PET-OMat-S (machine-learned potential) run on rhombohedral hafnium zirconium carbide (Hf3ZrC4) (space group R-3m), -0.75% uniaxial strain along [0001] finished: mean atomic volume = 13 A^3/atom
GGA-PBEsol run on orthorhombic SnGeSi2O8 (space group Pmmm) finished: mean atomic volume = 9 A^3/atom
r2SCAN meta-GGA run on cuprostibite (Cu2Sb), -1% uniaxial strain along [110] finished: mean atomic volume = 16 A^3/atom [measured: unstrained Cu2Sb (P4/nmm): volume 16.28 Å³/atom (diffraction)]
PET-OMat-S (machine-learned potential) run on Pb2Si6CGe7 (space group P3m1) finished: mean atomic volume = 23 A^3/atom
r2SCAN meta-GGA run on orthorhombic CsSnBr3 (space group Pnma) finished: mean atomic volume = 37 A^3/atom
GGA-PBEsol run on tetragonal niobium phosphide (NbP) (space group I41md) finished: mean atomic volume = 16 A^3/atom
SevenNet-0+D3(BJ) (machine-learned potential) run on orthorhombic BaBr2 (space group Pnma), at 4 GPa finished: mean atomic volume = 30 A^3/atom [measured: BaBr2 (Pnma) at ambient pressure: volume 33.90 Å³/atom (diffraction)]
EAM (force field) run on hexagonal CoAg intermetallic (space group P-6m2), -3% biaxial strain in the (11-20) plane finished: mean atomic volume = 14 A^3/atom
SevenNet-l3i5 (machine-learned potential) run on orthorhombic cobalt nickel boride (CoNi2B3) (space group Amm2), +1% biaxial strain in the (001) plane finished: mean atomic volume = 8 A^3/atom
PET-OMAD-S (machine-learned potential) run on orthorhombic gallium aluminum arsenide (Ga2AlAs3) (space group Imm2), +1.5% biaxial strain in the (001) plane finished: mean atomic volume = 23 A^3/atom
PET-OMat-S (machine-learned potential) run on orthorhombic TaSiCSn (space group Pmm2) finished: mean atomic volume = 17 A^3/atom
MACE-MPA-0 (machine-learned potential) run on hexagonal ReRu9 intermetallic (space group P-6m2), -1% biaxial strain in the (0001) plane finished: mean atomic volume = 14 A^3/atom